Crystal & Symmetry & Case & measured & Method & Remark & Result \\
\hline
CrAg3 & Pm-3m & - & - & PBEsol & without LO-TO splitting & highest-frequency Γ mode without LO–TO splitting 197 cm-1 \\
CsFe2Bi2 & I4/mmm & - & - & PET-OMat-S (machine-learned potential) & - & elastic stiffness coefficient c44 23.83 GPa; ν_H 0.274; isotropic aggregate V_P 2.815 km/s; v_t (polycrystal) 1.570 km/s; Debye temperature (elastic) 173.4 K \\
ScGeTe4 & Cmc21 & at 1.5 GPa & - & r²SCAN+rVV10 & - & DOS near E_F (about ±0.4 eV) 0.380 states/eV per atom \\
LiZn2SbSe4 & I-42m & - & - & r²SCAN & - & formation energy -0.67 eV atom⁻¹ \\
CuAuSn & I4/mmm & +3.6% strain applied along the [100] axis & - & PBEsol & - & cell volume per atom 18.0 Å³/atom \\
Zn2Fe3Ge & R-3m & - & - & r²SCAN & doubtful: it includes the strain energy of another functional's geometry & formation energy 0.15 eV atom⁻¹ \\
C10H8Br2Cl2N2Pd & P-1 & - & volume 14.00 Å³/atom (150 K, diffraction) & HSE06+D3(BJ) & - & cell volume per atom 13.8 Å³/atom \\
pyrite-type GeN2 & Pa-3 & (001) in-plane biaxial strain of +1% & - & HSE06 & - & theoretical minimum direct band gap 4.184 eV \\
Ba3Sr3Ir3Al2Ga & Cm & +1.6% strain applied along the [010] axis & - & r²SCAN+D3(BJ)-ATM+SOC & - & DOS near E_F (about ±0.4 eV) 0.766 states/eV per atom \\
Fe14MnCo & I4/mmm & - & - & PBEsol & - & magnetic moment per atom 2.10 μB per atom \\
ordered Fe3Sn0.5Si0.5 & R-3m & - & - & PBEsol & - & magnetic moment per atom 1.31 μB per atom \\
Mo3RuIrPt & Amm2 & - & - & PBEsol & - & cell volume per atom 14.6 Å³/atom \\
C2N2Te & Cmce & - & - & HSE06+D3 & - & density 2.609 g/cm3; average nearest-neighbor distance ⟨d_NN⟩ 1.341 Å; a 9.109 Å; unit-cell edge length b 7.230 Å; c-axis lattice parameter 13.89 Å; ⟨d⟩ from the Te site to its 2 NNs 2.084 Å \\
Hf5In & Cmmm & - & - & MACE-MPA-0 (machine-learned potential) & - & G_Hill 46.02 GPa; isotropic Young's modulus in the Voigt–Reuss–Hill (VRH) scheme 121.2 GPa; ν_H 0.317; isotropic aggregate V_P 3.685 km/s; v_t (polycrystal) 1.908 km/s; Debye temperature (elastic) 226.8 K \\
Ti9Mn3CN2 & P-3m1 & - & - & r²SCAN & - & formation energy -0.75 eV atom⁻¹ \\
ZrNiSi & P-62m & cell parameters taken from ZrRuSi & - & HSE06 & - & theoretical VBM–CBM gap 0.00 eV \\
C10H14FeN4O12 & P-1 & at 8 GPa & - & rVV10 & doubtful: two programs disagree under rVV10 & magnetic moment per atom 0.10 μB per atom \\
Ge2Sn2S3Te & Cm & - & - & PBEsol & - & a 13.60 Å; unit-cell edge length b 4.006 Å; c-axis lattice parameter 6.984 Å; density 5.373 g/cm3; average nearest-neighbor distance ⟨d_NN⟩ 2.652 Å; β (conventional cell) 99.92 degrees \\
Sn2Cd2S3Te & P4mm & - & - & r²SCAN & - & formation energy -0.43 eV atom⁻¹ \\
Mg2CdY3Cu3 & Amm2 & (001) in-plane biaxial strain of -0.75% & - & r²SCAN & - & a 3.916 Å; unit-cell edge length b 12.80 Å; c-axis lattice parameter 7.499 Å; density 5.463 g/cm3; average nearest-neighbor distance ⟨d_NN⟩ 2.808 Å; minimum first-shell distance around Y 2.971 Å \\
W3Hf2Ta3C8 & P2/m & - & - & r²SCAN & - & B_0 332 GPa \\
CuInTe2 (copper indium telluride) & I-42d & - & formation enthalpy -107.1 kJ/mol & PBEsol & - & formation energy -0.23 eV atom⁻¹ \\
PtPdGeSi & P4mm & - & - & rSCAN & - & formation energy -0.40 eV atom⁻¹ \\
Heusler MnCo2Si & - & (111) in-plane biaxial strain of +1% & unstrained MnCo2Si (Fm-3m): volume 11.09 Å³/atom (diffraction) & r²SCAN & - & cell volume per atom 11.0 Å³/atom \\